| Crystal | Space group | Case | Method | Remark | Volume [Å³/atom] | lab value |
|---|---|---|---|---|---|---|
| La3TiO4Cl5 | Pnma | (100) in-plane biaxial strain of -2% | r2SCAN+D3(BJ) | - | 18.8 | - |
| Hf2FeCo6 | C2/m | (010) in-plane biaxial strain of +3% | PET-OMat-S (machine-learned potential) | - | 13.2 | - |
| RuSb | Pnma | +2.4% biaxial strain in the (010) plane | CHGNet 0.3.0 (machine-learned potential) | doubtful: it relaxed to a cell whose proportions differ from the given one's by over 8% | 18.9 | unstrained RuSb (Pnma): volume 18.15 Å³/atom (diffraction) |
| NbW2AgAl5 | C2 | - | DFT-r2SCAN | - | 15.9 | - |
| Ca2ScCu4Ge3 | P-4m2 | - | SCAN+rVV10 | - | 17.5 | - |
| C4H9N5 | C2/c | - | r2SCAN+D3(BJ) | - | 8.4 | volume 8.69 Å³/atom (150 K, diffraction) |
| D019 WCo3 | - | (10-10) in-plane biaxial strain of -0.8% | PET-OMat-S (machine-learned potential) | - | 11.4 | unstrained WCo3 (P63/mmc): volume 11.69 Å³/atom (diffraction) |
| In7P2As2Sb3 | R3m | - | MACE-MPA-0 (machine-learned potential) | - | 31.4 | - |
| InPd6Te | P4/mmm | - | optB88-vdW | - | 17.1 | - |
| CsY2TlTe4 | P-6m2 | - | DFT-r2SCAN | - | 37.4 | - |
| fcc neptunium dihydride | - | (001) in-plane biaxial strain of +0.8% | DFT-PBEsol | not the ground state | 11.4 | - |
| TlSe-type InGaSe2 | I4/mcm | - | DFT (LDA) | - | 23.8 | - |
| AlNb3 | Immm | - | MS1 | - | 17.5 | - |
| Ba2Ag3Se2P2 | I4/mmm | - | PET-MAD-S 1.6 (machine-learned potential) | - | 25.9 | - |
| RuCoCu2Al6 | P3m1 | - | PET-OMat-S (machine-learned potential) | - | 14.8 | - |
| KAgHgS2 | C2/m | - | SevenNet-l3i5 (machine-learned potential) | - | 28.5 | - |
| SrLa4Mg | P4/mmm | - | MACE-MPA-0 (machine-learned potential) | - | 37.4 | - |
| Cs2Fe3ZrF12 | C2/m | - | PBE+U | - | 18.4 | - |
| KLaTi2O6 | Amm2 | Amm2 starting geometry | MACE-MPA-0 (machine-learned potential) | - | 12.3 | - |
| ScPt6Ga | P4/mmm | - | SCAN+rVV10 | - | 14.7 | - |
| Cd4SSeTe2 | Fmm2 | - | DFT-PBEsol | - | 30.2 | - |
| Mo2Ag3Co3 | Amm2 | [010] axis strained uniaxially by -3% | DFT-PBEsol | - | 13.9 | - |
| Ti2WAl2 | C2/m | at 5 GPa | EAM (force field) | doubtful: it relaxed to a cell whose proportions differ from the given one's by over 8% | 16.8 | - |
| VMo2Si2C5 | P3m1 | - | DFT (LDA) | - | 11.2 | - |
| LaAgPb2Al | I-4m2 | - | BEEF-vdW | - | 27.8 | - |
| Ga2AlN2P | Imm2 | - | DFT-PBEsol | - | 13.7 | - |
| rock salt yttrium monosulphide | Fm-3m | - | DFT (LDA) | - | 19.9 | volume 20.65 Å³/atom (diffraction) |
| FeRh2Ge | Fm-3m | - | DFT-r2SCAN | - | 13.5 | - |
| TaPb2 | Fddd | [010] axis strained uniaxially by +3% | DFT-PBEsol | - | 23.8 | - |
| Li2ReCl6 | P-31m | - | rVV10 | not the ground state | 21.5 | - |
| AuGeSb | F-43m | - | DFT (LDA) | - | 22.4 | - |
| Ta6CrMo5 | Immm | - | CHGNet 0.3.0 (machine-learned potential) | - | 16.5 | - |